rev-vdW-DF2 gives a two-dimensional crystal of tetragonal FeSe [P4/nmm] (3-layer stack) (remark: doubtful) an avg. NN distance rNN of 2.299 angstrom, a z_max − z_min of the atomic positions of 13.81 angstrom and an avg. interlayer spacing of 5.502 angstrom.
MACE-MPA-0+D3(BJ) (machine-learned potential) predicts that rhombohedral Lu2O3 [R-3c] has a volume per atom of 13.3 Å^3/atom. When Lu2O3 (I213) is measured, the volume is 14.02 Å³/atom (diffraction).
r²SCAN+SOC predicts that Cl substituting for C in Zr2CN [R-3m] (1 in 8) has an electronic DOS in a window of about ±0.4 eV centered on the Fermi energy of 0.259 states/eV per atom.
PBEsol predicts that the orthorhombic CrSb2(010) surface [Pnnm] (film thickness 13.5 Å) has an electronic DOS in a window of about ±0.2 eV centered on the Fermi energy of 0.769 states/eV per atom, a spin polarisation in the vicinity of the Fermi level of 11.47 % and a largest local spin magnetic moment μ_spin of 3.296 μ_B.
PBE predicts that a (11-20)-oriented film of NaCrSe2 (thickness ≈ 8 Å, indices referred to the ordered cell, Ag substituted for the outermost Na) has a net magnetization of 0.75 Bohr magnetons per atom.
PBE gives LiHgP [R3m] (under +3% of biaxial strain in the (111) plane) an a of 4.486 angstrom and a unit cell dimension c of 10.49 angstrom.
PBE gives the cubic Fe(001) surface [Fm-3m] (film thickness 8.5 Å) (remark: doubtful) an electron work function of 4.92 eV. In the lab, Fe (Im-3m) shows a work function of 4.4 eV ((001) face, approximate value).
PBEsol predicts that the neutral Ga self-interstitial (Ga(i)) in 2H-GaP (supercell of 36 atoms) has a largest displacement of a host atom of 0.143 angstrom.